Calculated properties

cubic strontium titanate | r²SCANh | mean atomic volume: 11.8 Å^3/atom [lab value: volume = 11.91 Å³/atom (diffraction)]